HSE06+D3(BJ) gives a neutral lithium interstitial defect (Li_i) in TeI4 [No. 2] (30-atom cell) a calculated largest energy gap near the Fermi level of 1.677 eV and a calculated energy gap between occupied and unoccupied states of 0.000 eV.
HSE06 gives a neutral hafnium vacancy (VHf) in ordered Hf0.5Zr0.5O2 [No. 109] (24-atom cell) a calculated largest energy gap near the Fermi level of 2.445 eV, a calculated energy gap between occupied and unoccupied states of 2.301 eV, a total magnetic moment per cell of 4 μB and a maximum local spin moment of 0.839 μB.
B3LYP predicts that a neutral selenium vacancy (VSe) (site 5 of 5) in Zn7S2Se5 [No. 8] (42-atom cell) has a calculated largest energy gap near the Fermi level of 2.693 eV and a calculated energy gap between occupied and unoccupied states of 2.693 eV.
optB86b-vdW gives chlorine replacing bromine (ClBr) in KHBr2 [No. 140] (1 in 16) a calculated largest energy gap near the Fermi level of 4.291 eV and a calculated energy gap between occupied and unoccupied states of 4.291 eV.
HSE06 gives S substituting for O (3-fold site) in AgPd2AuO4 [P2/m] (1 in 12) a calculated largest energy gap near the Fermi level of 0.799 eV and a calculated energy gap between occupied and unoccupied states of 0.799 eV.
MS0 predicts that gold replacing silver (AuAg) in ordered Rb0.5Li0.5AgBr2 [No. 23] (1 in 8) has a calculated largest energy gap near the Fermi level of 1.897 eV and a calculated energy gap between occupied and unoccupied states of 1.897 eV.
HSE06 predicts that copper replacing zinc (CuZn) (4-fold site) in KZn4P3 [No. 166] (1 in 16) has a calculated largest energy gap near the Fermi level of 1.123 eV and a calculated energy gap between occupied and unoccupied states of 0.000 eV.
B3LYP predicts that phosphorus replacing oxygen (PO) (5-fold site) in orthorhombic LaScO3 [No. 62] (4.17% P) has a calculated largest energy gap near the Fermi level of 2.487 eV, a calculated energy gap between occupied and unoccupied states of 1.871 eV, a total magnetic moment per cell of 1 μB and a maximum local spin moment of 0.462 μB. As measured, undoped LaScO3 (Pnma) has a band gap of 6.0 eV (onset of optical conductivity).